Calculated properties

Au₂Ag₃Cu₃ [No. 99] by GGA-PBEsol -> volume 15 Å³/atom
BiTiO₃ [No. 160] by GGA-PBEsol -> volume 12 Å³/atom
ZrWSi₄ [No. 22] by PET-OMat-S (machine-learned potential) -> volume 15 Å³/atom
B20 RuGe [No. 198] by GGA-PBE -> volume 15 Å³/atom
VNbCN [No. 123], +1.2% biaxial strain parallel to (001) by PET-OMAD-S (machine-learned potential) -> volume 10 Å³/atom
LiHgB₂ [No. 187], under an applied pressure of 6 GPa by GGA-PBE -> volume 13 Å³/atom
SrHgO2 [Pnma] by MACE-MPA-0 (machine-learned potential) -> volume 16 Å³/atom [experimental value: SrHgO2 (P3221): volume = 20.14 Å³/atom (diffraction)]
hcp zirconium, -1% [112̄0] uniaxial strain by GGA-PBE -> volume 23 Å³/atom [experimental value: unstrained Zr (P63/mmc): volume = 23.28 Å³/atom (diffraction)]
NaBaTiBiO₆ [No. 216], under an applied pressure of 3 GPa by GGA-PBE -> volume 13 Å³/atom
Ga3PAs2 [I-4m2] by GGA-PBEsol -> volume 22 Å³/atom
MgNiZn [No. 74], under an applied pressure of 3 GPa by GGA-PBEsol -> volume 14 Å³/atom
ordered MnSe₀.₅Te₀.₅ [No. 21], -1% [001] uniaxial strain by MACE-MPA-0+D3(BJ) (machine-learned potential) (remark: doubtful) -> volume 28 Å³/atom
Cd₅ZnS₅Se [No. 156] by Stillinger-Weber (force field) -> volume 24 Å³/atom
cubic hafnium oxide [No. 225] by PET-MAD-S 1.6+D3(BJ) (machine-learned potential) -> volume 11 Å³/atom [experimental value: volume = 11.15 Å³/atom (diffraction)]
Mg₂CaSn₂S₅ [No. 139] by vdW-DF-cx -> volume 22 Å³/atom
ordered Ge₀.₄Si₀.₆ [No. 160], +3% biaxial strain parallel to (0001) by PET-OMat-S (machine-learned potential) -> volume 23 Å³/atom
Sr2TiSnO6 [Fm-3m], +2% uniaxial strain along [110] by GGA-PBEsol -> volume 13 Å³/atom
CdZrN₂ [No. 166] by vdW-DF-cx -> volume 13 Å³/atom
niobium arsenide [No. 109] by MACE-MPA-0 (machine-learned potential) -> volume 17 Å³/atom [experimental value: volume = 17.39 Å³/atom (diffraction)]
Ruddlesden-Popper strontium orthotitanate, under an applied pressure of 8 GPa by WC -> volume 13 Å³/atom [experimental value: Sr2TiO4 (I4/mmm) at ambient pressure: volume = 13.58 Å³/atom (diffraction)]
Ta₄GeC₃ [No. 215], +1% [001] uniaxial strain by LDA -> volume 16 Å³/atom
NaNbSe2 [P63/mmc] by GGA-PBE -> volume 21 Å³/atom [experimental value: volume = 20.10 Å³/atom (diffraction)]
Cs₂RbYF₆ [No. 225] by PET-MAD-S 1.6 (machine-learned potential) -> volume 22 Å³/atom [experimental value: volume = 22.29 Å³/atom (diffraction)]
calcium magnesium nitride [No. 164] by SevenNet-l3i5+D3(BJ) (machine-learned potential) -> volume 13 Å³/atom